DFT results

We ran r²SCAN on rhombohedral RuU3Rb2O12 [R-3m, no. 166] and found that its sizes of spin moments (with spin-orbit coupling, Ru) is 1.05 μB.

When monoclinic Pa2ScRb3Te6 [C2/m, no. 12] is calculated with r2SCAN+rVV10, the mean Bader charge (Rb) is 0.76 e, the mean Bader charge (Sc) is 1.65 e, the mean Bader charge (Pa) is 1.76 e and the mean Bader charge (Te) is -1.24 e.

When monoclinic Np2ScLi3Se6 [C2/m, no. 12] is calculated with r²SCAN, the site moments (Sc) is 0.05 μB and the site moments (Np) is 3.71 μB.

When Rb3LaBr6 [P21/c] is calculated with r2SCAN+rVV10, the band centre from the valence band top (filled shells, Br 4p) is -0.70 eV.

When tetragonal In4As3S [I-42m, no. 121] is calculated with r2SCAN+rVV10, the elastic constant (C11) is 67.5 GPa, the elastic constant (C12) is 46.6 GPa, the elastic constant (C13) is 45.7 GPa, the elastic constant (C33) is 66.1 GPa, the elastic constant (C44) is 13.2 GPa and the elastic constant (C66) is 13.6 GPa.

When triclinic Hg2Se2Br [P-1, no. 2] is calculated with r2SCAN+rVV10, the volume is 27.9 Å³ per atom.

When orthorhombic Mn4V3Ti [Pmmm, no. 47] is calculated with r²SCAN, the shear modulus is 75.3 GPa, the Young's modulus is 164 GPa, the Poisson ratio is 0.09, the density is 6.60 g/cm³, the hydrostatic bulk modulus is 66.2 GPa and the universal anisotropy index is 0.12.

When Tm2O2(CN2) [P-3m1] is calculated with r²SCAN, the electrons per atom (filled shells, Tm 5d) is 1.2, the band centre from the valence band top (filled shells, Tm 5d) is -3.06 eV, the electrons per atom (filled shells, C 2p) is 1.9, the band centre from the valence band top (filled shells, C 2p) is -4.60 eV, the electrons per atom (filled shells, O 2p) is 4.9 and the band centre from the valence band top (filled shells, O 2p) is -2.24 eV.

We ran r2SCAN+U on cubic PdNiF6 [Fm-3m, no. 225] and found that its gap slope with pressure is 8.2 meV/GPa, its calculated gap slope with log volume is -0.77 eV, its log moment slope with log volume is 0.15 and its hydrostatic bulk modulus is 93.8 GPa.

When tetragonal TcAc2O5 [I4/m, no. 87] is calculated with r²SCAN, the formation energy is -3.00 eV per atom.

When monoclinic MnRb2P2S6 [P2_1/c, no. 14] is calculated with r2SCAN+rVV10, the gap slope with pressure is -67.6 meV/GPa, the calculated gap slope with log volume is 1.40 eV, the calculated least direct gap slope with log volume is 1.15 eV, the log moment slope with log volume is 0.03 and the hydrostatic bulk modulus is 20.8 GPa.

We ran r²SCAN on tetragonal Pt4Ni3Ta [I4/mmm, no. 139] and found that its magnetic moment is 0.00 μB per atom.

We ran r²SCAN on Pt3Cu2Zn4 [C2/m] and found that its unscreened plasma energy of free electrons is 6.55 eV, its least unscreened plasma energy over polarisations is 5.72 eV, its lowest plasmon is 14.92 eV, its plasmonic quality −ε1/ε2 at 633 nm is 0.84, its sunlight absorbed by an opaque piece is 29 % and its daylight through a 10 nm film is 32 %.

When orthorhombic Al4PtIrSr2 [Amm2, no. 38] is calculated with r²SCAN, the nearest neighbours (Ir–Al) is 2.53 Å, the nearest neighbours (Pt–Al) is 2.57 Å, the nearest neighbours (Sr–Ir) is 3.07 Å and the nearest neighbours (Sr–Pt) is 3.09 Å.

When orthorhombic Ni4SrAs2 [Cmmm, no. 65] is calculated with r²SCAN, the states at the Fermi level per eV per atom of its element (Sr 4d) is 0.30, the states at the Fermi level per eV per atom of its element (Ni 3d) is 1.14, the states at the Fermi level per eV per atom of its element (As 4s) is 0.030 and the states at the Fermi level per eV per atom of its element (As 4p) is 0.52.

When monoclinic Sr2CuB2O6 [C2/m, no. 12] is calculated with r²SCAN, the formation energy is -2.62 eV per atom.

We ran r²SCAN on the 119Sn Mössbauer spectrum of Ti4AuSnN2 [P-6m2] and found that its isomer shift against CaSnO3 or SnO2 (Sn) is 1.96 mm/s, its quadrupole splitting (Sn) is 2.28 mm/s, its field gradient Vzz (Sn) is -27.5 ×10²¹ V/m² and its field gradient's asymmetry (Sn) is 0.00.

When monoclinic AlAg5 [P2/m, no. 10] is calculated with r²SCAN, the volume is 16.9 Å³ per atom.

When monoclinic C14H16CdN2O6 [P2_1/c, no. 14] is calculated with r2SCAN+rVV10, the hole mass (at 3° from the normal to the bc plane) is 2.3 m_e, the hole mass (along b) is 6.1 m_e and the hole mass (at 3° from c) is 9.9 m_e.

In experiments on Ni2InSbO6 (R3), the Curie-Weiss temperature is -184 K (from the magnetic susceptibility, on a powder). We ran r2SCAN+U on Ni2InSbO6 [R3] and found that its Curie temperature is 57 K, its mean field temperature is 83 K, its Curie Weiss temperature is -88 K and its magnon bandwidth is 22 meV.

When Ca2HfTiAs4 [P2/m] is calculated with r²SCAN, the quadrupole coupling size (Ti) is 7.48 MHz and the highest NQR line (Ti) is 1.60 MHz.

We ran r²SCAN on rhombohedral UPbLi2O6 [R3, no. 146] and found that its volume is 12.2 Å³ per atom.

When monoclinic Zr4GeTe4 [C2/m, no. 12] is calculated with r2SCAN+rVV10, the absorption of a small sphere in water (400 to 700 nm) is 15 μm²/μm³ and the absorption of a small sphere in water (700 to 1350 nm) is 4.7 μm²/μm³.

We ran r2SCAN+U on NiCo2AsO6 [R3] and found that its elastic constant (C11) is 385 GPa, its elastic constant (C12) is 144 GPa, its elastic constant (C13) is 124 GPa, its elastic constant (C33) is 306 GPa, its elastic constant (C44) is 75.3 GPa and its elastic constant (C14) is 6.7 GPa.

When triclinic C26H24CoN2O12 [P-1, no. 2] is calculated with r2SCAN+rVV10, the distance to the next valence band of its spin is 0.07 eV and the distance to the valence top of the other spin is 0.34 eV.

When orthorhombic Pd2BaGe2 [Cmcm, no. 63] is calculated with r²SCAN, the nearest neighbours (Pd–Ge) is 2.47 Å and the nearest neighbours (Ba–Ge) is 3.39 Å.

When hexagonal Zr2CBi [P6_3/mmc, no. 194] is calculated with r²SCAN, the width of hyperbolic range is 0.00 eV and the mean interband ε2 from 800 to 2500 nm is 28.

We ran r²SCAN on cubic AgNi4Nb [F-43m, no. 216] and found that its permittivity at 633 nm (ε1) is -5.1 and its permittivity at 633 nm (ε2) is 23.

We ran r2SCAN+rVV10 on monoclinic Y4SrSe5 [C2/m, no. 12] and found that its reflectance (450 nm) is 8 %, its reflectance (550 nm) is 46 %, its reflectance (633 nm) is 67 % and its reflectance (650 nm) is 70 %.

We ran r2SCAN+rVV10 on trigonal SnInBiCl6 [P-31c, no. 163] and found that its mean Bader charge (Bi) is 1.75 e, its mean Bader charge (In) is 0.85 e, its mean Bader charge (Sn) is 1.35 e and its mean Bader charge (Cl) is -0.66 e.

When orthorhombic AuLa2As [Cmcm, no. 63] is calculated with r2SCAN+rVV10, the plasma frequency is 2.59 eV, the rms Fermi velocity is 3.50 ×10⁵ m/s, the resistivity times mean free path is 29.0 ×10⁻¹⁶ Ω m², the lowest plasma frequency is 1.13 eV, the highest plasma frequency is 3.10 eV and the resistivity times mean free path along best axis is 19.9 ×10⁻¹⁶ Ω m².

When tetragonal BiLi [P4/mmm, no. 123] is calculated with r²SCAN, the unscreened plasma energy of free electrons is 8.66 eV, the least unscreened plasma energy over polarisations is 5.59 eV, the lowest plasmon is 4.02 eV, the width of clear window above plasmon is 0.00 eV, the plasmonic quality −ε1/ε2 at 633 nm is 10 and the sunlight absorbed by an opaque piece is 17 %.